First-principles data

monoclinic NaLaZn2Cd2P4 (Pm) by LDA => hole mass (harmonic mean over directions) 0.225 m_e
trigonal ordered AlAs0.5Sb0.5(11-20) surface (P3m1), 10.4 Å film by PBE+D2 (remark: doubtful: it includes the strain energy of another functional's geometry) => surface energy 0.66 J/m2
ZnInAlS4 (R3m), neutral In-on-Zn antisite, 28-atom cell by PBE+D3 => computed widest gap near the Fermi level 1.404 eV, computed gap between filled and empty levels 0.000 eV
Si2GeC (Cm), (010) surface, 8.6 Å film by optB88-vdW => density of states within about 0.2 eV of the Fermi level 0.142 states/eV per atom
CuPt-ordered InP0.5As0.5(11-20) surface, 4.2 Å film by HSE06 => electron affinity 3.29 eV
Co2NiSi6 (P-3m1), Ga substituting for Si (next to 4 Co), 1 in 24 by r2SCAN => density of states within about 0.4 eV of the Fermi level 0.269 states/eV per atom
trigonal Sn2SiGe3 (P3m1), neutral Si monovacancy (next to 4 Sn), 36-atom cell by AM05 (remark: doubtful) => net spin moment of the cell 0.222 μB, largest spin moment on one atom 0.032 μB
Ni, (111) film, about 14 Å thick by LDA => work function 5.50 eV
rhombohedral GeSe by rev-vdW-DF2 => volume 23.0 Å³/atom; vs experimental value: GeSe (Pnma): volume = 22.91 Å³/atom (diffraction)
zinc-blende GeC (F-43m) by CHGNet 0.3.0 (machine-learned potential) => bulk modulus 203 GPa
TiTaAl6 (P4/mmm), Si substituting for Al (next to 8 Al, 2 Ta and 2 Ti), 1 in 24 by PET-OMat-S (machine-learned potential) => substitution energy 0.15 eV
monoclinic GeP, sheet, 1 layer by rev-vdW-DF2 => cleavage energy 0.40 J/m2
monoclinic Bi2TeSSe (Pm) by MACE-MPA-0+D3(BJ) (machine-learned potential) => bulk modulus 31 GPa
hexagonal BaSn3(0001) surface (P6_3/mmc), 5.4 Å film by PBE+D3(BJ) => work function 2.81 eV
Sb2OTe2 (C2/m), sheet, 1 layer by PBE+D3(BJ) => hole mass (harmonic mean over directions) 0.478 m_e
Ba2LaNbO6 (C2/m), (010) surface, 6.1 Å film by PW91 => ionization energy 4.63 eV
tetragonal CaNiZnP2 (I-4m2) by PBE (remark: doubtful: it includes the strain energy of another functional's geometry) => energy of formation -0.57 eV/atom
rutile CrO2 (P42/mnm), (100) surface, 4.4 Å film by PBEsol => surface energy 1.10 J/m2
monoclinic Ag2As2S3Se3 (Cm) by PET-OMat-S (machine-learned potential) => volume 25.7 Å³/atom
tetragonal Hf2ZrTiN4 (I4/mmm), C atom occupying a N lattice site (next to 2 Hf, 2 Ti and 2 Zr), 1 in 16 by SevenNet-0 (machine-learned potential) => substitution energy 1.27 eV
monoclinic Te2Se(100) surface (C2), 7.2 Å film by HSE03 (remark: doubtful: the k-points may have missed a band edge, or a crossing of bands) => computed band gap 1.20 eV
tetragonal TiHfCN(110) surface (P4/mmm), 8.9 Å film by PET-MAD-S 1.6 (machine-learned potential) => surface energy 1.52 J/m2
rhombohedral CdZnSSe (R3m), Ag atom occupying a Zn lattice site, 1 in 7 by PBE => lattice constant a 4.081 Å, lattice constant c 20.59 Å, mean distance from the doped site to its 4 nearest neighbours 2.611 Å, change in volume per atom 0.497 %
orthorhombic ordered Zr0.25Ti0.75O2 (C222), Nb atom occupying a Ti lattice site (site 1 of 2), 1 in 9 by PBEsol (remark: doubtful) => net spin moment of the cell 0.000 μB, largest spin moment on one atom 0.000 μB